DFT results

hybrid DFT (HSE06) gives Ag replacing Nb in wolframite-type scandium niobate (space group P2/c) (sublattice concentration 1/4) a computed maximum gap around the Fermi energy of 2.350 eV and a computed gap between the highest occupied and lowest unoccupied levels of 2.257 eV. When undoped ScNbO4 (monoclinic wolframite-type, P2/c) is measured, the band gap is 4.8 eV (powder, UV-vis diffuse reflectance). MACE-MPA-0 (machine-learned potential) predicts that a neutral missing B atom (next to 1 As and 3 P) in B$_3$P$_2$As (space group P3m1) (24-atom cell, μ$_i$ = μ$_i$(pure element)) has a formation energy of 2.24 eV. DFT-LDA predicts that Sn substituting for Al in TiCu2Al (space group Fm-3m) (1 in 8) has an average DOS within approximately ±0.4 eV of the Fermi level of 0.509 states/eV per atom. DFT (r2SCAN) predicts that Ta substituting for Zr in CaZr2Pd9 (space group P4/mmm) (1 in 4) has a substitutional energy of 1.31 eV. DFT (r2SCAN) gives the potassium ditungstate (0 1 0) surface (space group P2$_1$/c) (6.9 Å thick film) an IP of 5.83 eV. r²SCAN+D3(BJ)-ATM predicts that the Pd$_6$Zn$_2$B (1 1 1) surface (space group Fm$\bar{3}$m) (13.7 Å thick film) has a surface formation energy of 1.60 J/m². OFR2 predicts that Cr$_2$Co$_3$Ni$_3$S$_8$ (space group F222) has a net spin moment of 0.36 μB/atom. DFT (PBEsol) gives the ordered Si$_{0.5}$Ge$_{0.5}$ (0 0 1) surface (space group P4$_1$22) (6.9 Å film with H-terminated surfaces) a computed band gap E$_g$ of 1.76 eV. Experiment gives Si0.5Ge0.5 (alloy, amorphous) an optical gap of 1.43 eV (film, hydrogenated a-Si,Ge:H, about 50 at.% Ge, magnetron sputtered, Tauc plot).